epsilon-FeO2H; r2SCAN+rVV10; site magnetic moment (max.) 3.76 μB; energy of the lowest non-ferromagnetic order relative to the ferromagnetic state -293 meV per magnetic atom [experimental value: FeO2H (goethite, Pnma): ordered moment = 3.8 μB (for Fe)]
Rb2MgCrF6 in Cmmm; r2SCAN+U; site magnetic moment (max.) 3.12 μB; magnetic polarization J 0.00 T; energy of the lowest non-ferromagnetic order relative to the ferromagnetic state -2.2 meV per magnetic atom
Rb4Cr6S7 in Amm2; r2SCAN+rVV10; site magnetic moment (max.) 3.06 μB; magnetic polarization J 0.00 T; energy of the lowest non-ferromagnetic order relative to the ferromagnetic state -347 meV per magnetic atom
CuNi2Mn2 in I4mm; r2SCAN; site magnetic moment (max.) 3.74 μB; magnetic polarization J 1.74 T; absolute value of the spin polarization at EF 21 %; energy of the lowest non-ferromagnetic order relative to the ferromagnetic state 16.9 meV per magnetic atom
GdRu2SiC in Cmcm; PBE; site magnetic moment (max.) 6.90 μB; magnetic polarization J 0.00 T; absolute value of the spin polarization at EF 0.0 %; energy of the lowest non-ferromagnetic order relative to the ferromagnetic state -3 meV per magnetic atom
cubic perovskite SrFeO3 in Pm-3m; PBE; site magnetic moment (max.) 2.66 μB; magnetic polarization J 0.71 T; absolute value of the spin polarization at EF 27 %; energy of the lowest non-ferromagnetic order relative to the ferromagnetic state 40 meV per magnetic atom [experimental value: ordered moment = 2.96 μB (for Fe, at 2 K, by neutron diffraction, on a single crystal), saturation moment per atom = 0.7 μB (in a saturating field, 4 K, pulsed-field magnetization along [111])]
RuPdF7 in Cccm; r2SCAN+rVV10; site magnetic moment (max.) 1.54 μB; magnetic polarization J 0.00 T; energy of the lowest non-ferromagnetic order relative to the ferromagnetic state -96 meV per magnetic atom
ilmenite-type MnZnO3; r2SCAN; site magnetic moment (max.) 2.52 μB; magnetic polarization J 0.72 T
BiGdF6 in P2_1/m; r2SCAN; site magnetic moment (max.) 6.89 μB; magnetic polarization J 0.79 T; energy of the lowest non-ferromagnetic order relative to the ferromagnetic state 0.0 meV per magnetic atom
Al4Lu3Eu in I4/mmm; PBE; site magnetic moment (max.) 6.72 μB; magnetic polarization J 0.00 T; absolute value of the spin polarization at EF 0.0 %; energy of the lowest non-ferromagnetic order relative to the ferromagnetic state -16 meV per magnetic atom
TiLiF4 in I4_1/a; r2SCAN+U; site magnetic moment (max.) 0.77 μB; magnetic polarization J 0.20 T; energy of the lowest non-ferromagnetic order relative to the ferromagnetic state 1 meV per magnetic atom
SnGa2Co3 in Cmmm; r2SCAN (remark: the magnetic order is undecided); site magnetic moment (max.) 1.45 μB; magnetic polarization J 0.00 T; absolute value of the spin polarization at EF 0.0 %; energy of the lowest non-ferromagnetic order relative to the ferromagnetic state -51 meV per magnetic atom
Fe2NiIrPt in Cm; r2SCAN; site magnetic moment (max.) 3.21 μB; absolute value of the spin polarization at EF 24 %; energy of the lowest non-ferromagnetic order relative to the ferromagnetic state 10 meV per magnetic atom
UMnSr2O6 in Fm-3m; r2SCAN+U; site magnetic moment (max.) 4.06 μB; magnetic polarization J 0.40 T; energy of the lowest non-ferromagnetic order relative to the ferromagnetic state 2 meV per magnetic atom
CrSO4F in P4/n; r2SCAN+U; site magnetic moment (max.) 2.42 μB; magnetic polarization J 0.00 T; energy of the lowest non-ferromagnetic order relative to the ferromagnetic state -15.6 meV per magnetic atom
MnGa2S4 in I-4; r2SCAN; site magnetic moment (max.) 4.20 μB; magnetic polarization J 0.00 T; energy of the lowest non-ferromagnetic order relative to the ferromagnetic state -7 meV per magnetic atom
ordered W0.5Mo0.5Br3 in P-31m; r2SCAN+U+rVV10; site magnetic moment (max.) 2.23 μB; magnetic polarization J 0.00 T
T-CuLa2O4 in I4/mmm; HSE06; site magnetic moment (max.) 0.68 μB; magnetic polarization J 0.00 T; energy of the lowest non-ferromagnetic order relative to the ferromagnetic state -180 meV per magnetic atom [experimental value: CuLa2O4 (Cmce): ordered moment = 0.6 μB (for Cu, neutron diffraction)]
Pd3Fe5B in Pm; r2SCAN; site magnetic moment (max.) 3.07 μB; magnetic polarization J 0.00 T; absolute value of the spin polarization at EF 0.0 %; energy of the lowest non-ferromagnetic order relative to the ferromagnetic state -6 meV per magnetic atom
Fe2Co2Sr4O11 in Fmmm; r2SCAN+U; site magnetic moment (max.) 3.71 μB; magnetic polarization J 0.00 T; energy of the lowest non-ferromagnetic order relative to the ferromagnetic state -88 meV per magnetic atom
BaMnO2 in Cmcm; r2SCAN+rVV10; site magnetic moment (max.) 2.51 μB; magnetic polarization J 0.00 T; absolute value of the spin polarization at EF 0.0 %; energy of the lowest non-ferromagnetic order relative to the ferromagnetic state -69.2 meV per magnetic atom
cubic double perovskite MoFeBa2O6; r2SCAN; site magnetic moment (max.) 3.74 μB; magnetic polarization J 0.36 T; absolute value of the spin polarization at EF 100 % [experimental value: ordered moment = 4.1 μB (for Fe, 10 K, neutron powder diffraction), saturation moment per atom = 0.372 μB (polycrystal, 10 K, SQUID magnetometry)]
MnZr2 in I4/mcm; PBE; site magnetic moment (max.) 1.41 μB; magnetic polarization J 0.00 T; absolute value of the spin polarization at EF 0.0 %; energy of the lowest non-ferromagnetic order relative to the ferromagnetic state -26 meV per magnetic atom
MoYCaO4 in Imma; r2SCAN+U; site magnetic moment (max.) 1.79 μB; magnetic polarization J 0.00 T; energy of the lowest non-ferromagnetic order relative to the ferromagnetic state -36 meV per magnetic atom
CuFeO(PO4) in C2/c; r2SCAN+rVV10; site magnetic moment (max.) 3.90 μB; magnetic polarization J 0.00 T; energy of the lowest non-ferromagnetic order relative to the ferromagnetic state -86 meV per magnetic atom
Yb3O4Br in Cmcm; r2SCAN+rVV10 (remark: the magnetic order is undecided); site magnetic moment (max.) 0.95 μB; magnetic polarization J 0.27 T; energy of the lowest non-ferromagnetic order relative to the ferromagnetic state 1 meV per magnetic atom
MnMg2PBr3 in P3m1; r2SCAN; site magnetic moment (max.) 3.74 μB; magnetic polarization J 0.00 T; energy of the lowest non-ferromagnetic order relative to the ferromagnetic state -424 meV per magnetic atom
FeMoCl6 in P-31c; r2SCAN+U+rVV10 (remark: the magnetic order is undecided); site magnetic moment (max.) 4.04 μB; magnetic polarization J 0.00 T; energy of the lowest non-ferromagnetic order relative to the ferromagnetic state -42 meV per magnetic atom
MnPtGa4 in P42/mmc; r2SCAN; site magnetic moment (max.) 3.10 μB; magnetic polarization J 0.00 T; absolute value of the spin polarization at EF 0.0 %; energy of the lowest non-ferromagnetic order relative to the ferromagnetic state -136 meV per magnetic atom
Sr2Fe2O5 in Pmmm; r2SCAN+U (remark: the magnetic order is undecided); site magnetic moment (max.) 3.76 μB; magnetic polarization J 0.81 T; absolute value of the spin polarization at EF 100 %; energy of the lowest non-ferromagnetic order relative to the ferromagnetic state 5 meV per magnetic atom [experimental value: Sr2Fe2O5 (Pnma): ordered moment = 4.5 μB (for Fe, 77 K)]
MnLaON in R-3m; r2SCAN; site magnetic moment (max.) 3.56 μB; magnetic polarization J 0.00 T; energy of the lowest non-ferromagnetic order relative to the ferromagnetic state -478.8 meV per magnetic atom
MoLiF4 in Cmmm; r2SCAN+U (remark: the magnetic order is undecided); site magnetic moment (max.) 1.71 μB; magnetic polarization J 0.49 T; energy of the lowest non-ferromagnetic order relative to the ferromagnetic state 0.0 meV per magnetic atom